Calculated properties

At the PBEsol level, AgSn2 [Fm-3m] (-0.8% biaxial strain in the (111) plane) shows a lowest optical phonon at the zone centre (negative if imaginary) of 90.63 cm⁻¹.
According to LDA, HP3-SiS2 (under biaxial strain of +1.6% in the (001) plane) has a volume of 21 Å³ per atom. As measured, unstrained SiS2 (I-42d) has a volume of 21.34 Å³/atom (diffraction).
According to PBEsol, CuGaGe [P4/nmm] has a density of states within about 0.2 eV of the Fermi level of 0.377 states/eV per atom, a Drude plasma energy (mean over directions) of 7.472 eV, a Drude plasma energy (in the basal plane) of 7.577 eV, a Drude plasma energy (along c) of 7.258 eV, a resistivity times mean free path, ρλ (mean over directions) of 9.232 10⁻¹⁶ Ω m² and a resistivity times mean free path, ρλ (in the basal plane) of 8.919 10⁻¹⁶ Ω m².
According to HSE06, ZrSi2 [Cmcm, #63] (under biaxial strain of -2% in the (001) plane) has a calculated band gap of 0.0 eV. As measured, unstrained ZrSi2 (Cmcm) has a band gap of 0 eV (metallic, no gap).
At the LDA level, CuZn3Te4 [P-43m, #215] (under biaxial strain of +1% in the (110) plane) shows a density of states within about 0.2 eV of the Fermi level of 0.465 states/eV per atom, an energy relative to the unstrained cell of 1.388 meV/atom and a mean in-plane stress, positive in tension of 0.814 GPa.
At the PBEsol level, HfNbN2 [Pmm2, #25] shows a density of states within about 0.2 eV of the Fermi level of 0.533 states/eV per atom, a mean Fermi velocity of 3.397 10⁵ m/s, a shear modulus (Hill average) of 182.6 GPa, a Young's modulus (Hill average) of 452.9 GPa, a Drude plasma energy (mean over directions) of 4.129 eV and a resistivity times mean free path, ρλ (mean over directions) of 11.29 10⁻¹⁶ Ω m².
According to PET-MAD-S 1.6 (machine-learned potential), PbInN [P4/nmm, #129] has a volume of 20 Å³ per atom.
At the PBEsol level, LaYV2O8 [I-4m2, #119] shows a formation energy of -3.1 eV per atom.
According to PBEsol, Na3O4F [I4/mmm, #139] has a density of states within about 0.2 eV of the Fermi level of 0.810 states/eV per atom, a shear modulus (Hill average) of 16.46 GPa, a Young's modulus (Hill average) of 43.50 GPa, an elastic constant C11 of 69.04 GPa, an elastic constant C12 of 33.71 GPa and an elastic constant C13 of 23.55 GPa.
According to HSE06, TiMo2SiC4 [P3m1, #156] has a bulk modulus of 216 GPa.
According to PBEsol+DMFT, TiW3 [P4/mmm] has a largest lasting moment of a d shell in the paramagnet of 0.093 μB, a largest instantaneous moment of a d shell of 1.588 μB and a mass enhancement of the quasiparticles of 1.041.
At the r2SCAN level, BaSrLi [I4mm, #107] shows a density of states within about 0.2 eV of the Fermi level of 1.291 states/eV per atom, a Drude plasma energy (mean over directions) of 3.027 eV, a Drude plasma energy (in the basal plane) of 2.977 eV, a Drude plasma energy (along c) of 3.125 eV, a resistivity times mean free path, ρλ (mean over directions) of 21.67 10⁻¹⁶ Ω m² and a resistivity times mean free path, ρλ (in the basal plane) of 22.10 10⁻¹⁶ Ω m².